HSE06 gives a (11-20)-oriented HgZnSeTe surface (P3m1) (8.6 Å film) an electron affinity χ of 3.97 eV.

HSE06 gives a (001)-oriented YFeF6 surface (Fm-3m) (12.3 Å film) an electron affinity χ of 5.39 eV.

LDA predicts that a (001)-oriented SnGe2 surface (I4_1/amd) (9.0 Å film, hydrogen-capped) has an electron affinity χ of 4.32 eV.

PBEsol gives a (001)-oriented HfO2 surface (Pbcn) (10.4 Å film) an electron affinity χ of 2.96 eV. When HfO2 (phase not stated) is measured, the electron affinity is 2.7 eV.

HSE06 predicts that a (11-20)-oriented ilmenite-type NiTiO3 surface (7.5 Å film) (remark: not the ground state) has an electron affinity χ of 4.06 eV.

LDA predicts that a (110)-oriented GaAl2As3 surface (Cmc2_1) (12.0 Å film) has an electron affinity χ of 4.10 eV.

PBEsol gives a (11-20)-oriented NaHS surface (R3m) (19.9 Å film) an electron affinity χ of 2.30 eV.

TASK predicts that a two-dimensional structure of MoTe2 (P-6m2) (2 layers) has an electron affinity χ of 3.60 eV. Measurements on MoTe2 (P63/mmc) find an electron affinity of 4.14 eV (film, 5.6 nm, UPS valence edge combined with the Tauc gap).

PBEsol gives a (010)-oriented InAl4P2As3 surface (Cm) (8.0 Å film) an electron affinity χ of 4.29 eV.

r2SCAN+rVV10 gives a sheet of SnSSe (C2/c) (1 layer) an electron affinity χ of 5.17 eV.

PBEsol predicts that a (11-20)-oriented RbScS2 surface (R-3m) (5.7 Å film) has an electron affinity χ of 2.73 eV.

SOGGA gives a (010)-oriented Ba2CaAg2S4 surface (C2/m) (6.1 Å film) an electron affinity χ of 3.22 eV.